DFT results

| Compound | Symmetry | System | observed | Method | Result |
|---|---|---|---|---|---|
| LiBeAs | P4/nmm | - | - | r2SCAN, harmonic | ω_upper/ω_lower of the lowest phonon gap (r2SCAN, 1 if none) 1; phonon cutoff frequency from r2SCAN 571 cm⁻¹; frequency of the lowest-lying optic mode at the Brillouin-zone centre (r²SCAN, imaginary taken as negative) 123 cm⁻¹ |
| Ge1 Hg1 Se4 Tl2 | No. 121 | - | - | r2SCAN+rVV10 | magnetic moment 0.00 μB per atom |
| inverse perovskite Lu3InN | - | - | - | r2SCAN | ρ 10.75 g/cm³; signed distance to the hull of all other phases (positive above) -67 meV atom⁻¹; cohesion energy 5.18 eV per atom; electronic density of states at the Fermi level N(E_F) 0.37 per eV per atom |
| Cr3 Si1 | No. 223 | - | formation enthalpy = -33 kcal/mol (298 K) | r2SCAN | E_form -0.16 eV per atom |
| NaZnSb | P4/nmm | temperature: 300 | thermal conductivity = 1.5 W/(m K) (polycrystal, 100% dense, 295 K, less the electrons' part, total less Wiedemann-Franz part) | Boltzmann equation in PET-MAD (on a structure that the potential relaxed and DFT didn't) | directionally averaged lattice contribution to the thermal conductivity at 300 K (MLFF + BTE) 1.50 W/m-K; lattice thermal conductivity (LTC) along the highest-LTC direction, MLFF-based BTE, 300 K 1.70 W/m-K; smallest principal value of the MLIP-based BTE lattice thermal conductivity tensor at 300 K 1.00 W/m-K; κ_L,max/κ_L,min at 300 K (MLIP, BTE) 1.68; Tr(κ_L)/3 of the isotope-pure crystal at 300 K from the phonon Boltzmann equation with an ML interatomic potential 1.50 W/m-K; average phonon linewidth-to-frequency ratio at 300 K from the Boltzmann transport equation with a machine-learned interatomic potential 4.3 % |
| F6 K2 Sn1 | No. 164 | - | - | r2SCAN | E_form -2.99 eV per atom |
| Be1 Ca1 Ge1 | No. 187 | - | - | PBEsol | ξ_0 (clean limit) 1265 nm; twice the first moment of the Eliashberg function α²F(ω) 443 meV²; superconducting gap anisotropy on the Fermi surface 97 %; London penetration depth λ_L in the clean limit 64 nm; ω_ln 21.6 meV |
| K2GeF6 | P-3m1 | - | formation enthalpy = -2603 kJ/mol, or -2.998 eV/atom (298 K) | r2SCAN | E_form -3.00 eV per atom |
| LiCdSb | F-43m | (211) surface | - | r2SCAN+rVV10 | surface formation energy 0.66 J/m² |
| PtCd | P4/mmm | - | - | PBEsol | twice the first moment of the Eliashberg function α²F(ω) 22 meV²; ω_ln 10.0 meV |
| In1 Na1 O2 | No. 166 | - | band gap = 3.9 eV (powder) | HSE06 | computed bandgap energy 3.59 eV |
| Al1 Ba2 Nb1 O6 | No. 225 | - | - | r2SCAN | ρ 6.42 g/cm³; signed distance to the hull of all other phases (positive above) 11 meV atom⁻¹; cohesion energy 6.33 eV per atom |
| cubic MgZrF6 | - | - | - | r2SCAN | ρ 3.00 g/cm³; signed distance to the hull of all other phases (positive above) -3 meV atom⁻¹; cohesion energy 5.55 eV per atom |
| NaLiCdSe2 | P3m1 | - | - | r2SCAN | ρ 4.29 g/cm³; signed distance to the hull of all other phases (positive above) -14 meV atom⁻¹; cohesion energy 2.90 eV per atom |
| Cd1 Ge1 Te4 Tl2 | No. 121 | - | - | r2SCAN+rVV10 | ρ 7.24 g/cm³; signed distance to the hull of all other phases (positive above) -14 meV atom⁻¹; cohesion energy 2.84 eV per atom |
| Hf2PbC | P63/mmc | - | - | phonons alone in PBEsol, at 300 K | electron MFP at 300 K 9.2 nm |
| Be1 Hg3 Te4 | No. 215 | - | - | HSE06 | computed E_g (direct) 0.92 eV |
| Lu1 Rb1 Te2 | No. 166 | - | - | r2SCAN+rVV10 | magnetic moment 0.00 μB per atom |
| rock salt SnSb | - | - | density = 6.94 g/cm³ (B1) | r2SCAN+rVV10 | ρ 7.02 g/cm³; signed distance to the hull of all other phases (positive above) 6 meV atom⁻¹; cohesion energy 3.14 eV per atom; electronic density of states at the Fermi level N(E_F) 0.37 per eV per atom |
| Be1 Ca1 Si1 | No. 187 | - | - | r2SCAN | computed bandgap energy 0.00 eV |
| NbRuSb | F-43m | - | - | r2SCAN+rVV10, harmonic | one-dimensional root-mean-square displacement of antimony at 298 K from dispersion-corrected r2SCAN 0.0621 angstrom |
| Li1 P1 Zn1 | No. 129 | - | - | r2SCAN | E_form -0.56 eV per atom |
| eitelite Na2Mg(CO3)2 | - | - | - | r2SCAN | magnetic moment 0.00 μB per atom |
| K1 S2 Sb1 | No. 166 | - | K1 S2 Sb1 (C2/c): band gap = 1.67 eV (polycrystal, 300 K, database entry flagged as not calculated) | r2SCAN+rVV10 | computed bandgap energy 1.20 eV |
| Ba2 Bi1 O6 Sc1 | No. 225 | - | - | HSE06 | computed E_g (direct) 3.49 eV |
| Pt2 Sc1 Si1(110) | No. 63 | - | - | r2SCAN | vacuum work function 3.07 eV |
| Cs2 F6 Pb1 | No. 164 | - | - | r2SCAN | low-frequency dielectric constant 6.8 |
| Be1 Hg1 Te2 | No. 122 | - | - | r2SCAN | cell volume per atom 28.2 Å³ per atom |
| Lu1 Te2 Tl1 | No. 166 | - | - | r2SCAN+rVV10 | Brillouin figure (n⁷p²/ρv)_max 3825.1 10⁻⁹ m² s/kg; dn_avg/dP 44.49 10⁻³ per GPa; stress-optical constant C_max 52.9 per TPa; maximum M_2 (longitudinal acoustic mode) 155.33 10⁻¹⁵ s³/kg |
| Ba3ZnNb2O9 | P-3m1 | - | - | r2SCAN | magnetic moment 0.00 μB per atom |
| Al1 Cs2 F6 In1 | No. 225 | - | - | r2SCAN | high-frequency dielectric constant 2.62; frequency of the lowest Γ-point optical mode 68 cm⁻¹; top of the phonon spectrum at Γ with the LO–TO correction applied 609 cm⁻¹ |
| F6 Li2 Sn1 | No. 162 | - | - | r2SCAN, of the electrons alone, at long wavelengths | n 1.473; n_max − n_min 0.003 |